Computed values

PET-OMat-S (machine-learned potential) gives Ag2Cu2Rh3 (Cmcm) an average volume per atom of 14.6 Å^3/atom.
r2SCAN gives Al4SnRhSc (P4/mmm) an incompressibility of 105 GPa.
HSE06 gives La2CaGeO6 (R-3) a calculated VBM–CBM gap of 6.31 eV.
revTPSS predicts that Al5BNP3As2 (Pm) (+2% biaxial strain in the (100) plane, other dimensions held) (remark: doubtful: the gap is so narrow that the bands may be crossed or inverted) has a calculated Eg^dir of 0.110 eV.
r2SCAN gives ordered K0.5Rb1.5NaIrBr6 (Cm) (remark: doubtful) a CBM effective mass of 1.01 mₑ.
PBEsol predicts that PbRhHf (Pnma) has an average volume per atom of 19.7 Å^3/atom.
r2SCAN predicts that CrAl4 (I4/m) (remark: doubtful: it relaxed to a cell whose proportions differ from the given one's by over 8%; without LO-TO splitting) has a highest optical phonon frequency at Γ of 348 cm⁻¹.
HISS predicts that ordered Cs0.5Na0.5MgSb0.75As0.25 (I4mm) has an incompressibility of 19 GPa.
PBE0 gives foordite (Nb2SnO6) a calculated Eg^dir of 3.322 eV.
r2SCAN gives Ti2TaCr (P4/mmm) a formation energy per atom of 0.16 eV per atom.
MS1 predicts that rhombohedral LaGaO3 (R-3c) (at 1.5 GPa) has an average volume per atom of 11.8 Å^3/atom. Experiment gives LaGaO3 (R-3c) at ambient pressure a volume of 11.91 Å³/atom (diffraction).
PBEsol gives AlGaTl3Sb5 (Imm2) ((010) biaxial strain, ε = +1.6%) a calculated VBM–CBM gap of 0.00 eV.
HSE06+D3(BJ) predicts that C6H9N3S2 (P21) (-2.4% biaxial strain in the (001) plane) has a calculated Eg^dir of 2.826 eV and a hole effective mass mh* harmonically averaged over directions of 2.957 mₑ.
r2SCAN gives Ag2BeF4 (I-42m) (remark: doubtful) a hole effective mass mh* harmonically averaged over directions of 2.230 mₑ.
RPA@r2SCAN predicts that AgInSn (R3m) has a formation energy per atom of 0.11 eV per atom.
PET-MAD-S 1.6 (machine-learned potential) gives CuAuS (Cmcm) a formation energy per atom of -0.15 eV per atom.